Calculated properties

* CuSbTe2 (R-3m): PET-OMat-S (machine-learned potential) average volume per atom 26.0 A^3/atom
* ZnNiBi2 (P-3m1): vdW-DF-C09 average volume per atom 21.5 A^3/atom
* ordered W$_{0.5}$Mo$_{0.5}$S$_{3}$ (P2$_{1}$, monoclinic): GGA-PBEsol average volume per atom 24.5 A^3/atom
* cubic strontium titanium oxide, Pm-3m starting model: LAK average volume per atom 12.2 A^3/atom; vs observed: volume = 11.91 Å³/atom (diffraction)
* B2 cesium chloride, ε$_{biax}$ = +1% in the (001) plane: revPBE average volume per atom 38.4 A^3/atom; vs observed: unstrained CsCl (Pm-3m): volume = 35.04 Å³/atom (diffraction)
* Ga$_{3}$PAs$_{2}$ (P3m1, trigonal): GGA-PBE average volume per atom 22.8 A^3/atom
* Nb$_{3}$CN$_{2}$ (Pmmn, orthorhombic): MACE-MPA-0 (machine-learned potential) average volume per atom 11.2 A^3/atom
* MnZnO$_{2}$ (P3m1, trigonal): SevenNet-l3i5 (machine-learned potential) average volume per atom 13.2 A^3/atom
* ordered Cd$_{0.25}$Zn$_{0.75}$S$_{0.5}$Se$_{0.5}$ (P3m1, trigonal), ε$_{biax}$ = -2.4% in the (0001) plane: SevenNet-l3i5 (machine-learned potential) average volume per atom 22.6 A^3/atom
* TaNbO$_{5}$ (Pmn2$_{1}$, orthorhombic): r²SCAN average volume per atom 13.9 A^3/atom
* Ba$_{3}$Zr$_{2}$HfO$_{9}$ (P-3m1, trigonal): SevenNet-l3i5 (machine-learned potential) average volume per atom 15.2 A^3/atom
* MgAg$_{4}$Sn (F-43m, cubic): MACE-MPA-0 (machine-learned potential) average volume per atom 20.5 A^3/atom
* SnSi$_{4}$CGe$_{4}$ (Cm, monoclinic): GGA-PBEsol average volume per atom 19.7 A^3/atom
* Ge2SSe (R-3m): PET-OMAD-S (machine-learned potential) average volume per atom 20.2 A^3/atom
* Cd3Zn3Se2Te4 (P3m1), +2% uniaxial strain along [1-100]: Stillinger-Weber (force field) average volume per atom 29.1 A^3/atom
* Sn2C (P3m1): MACE-MPA-0 (machine-learned potential) average volume per atom 21.0 A^3/atom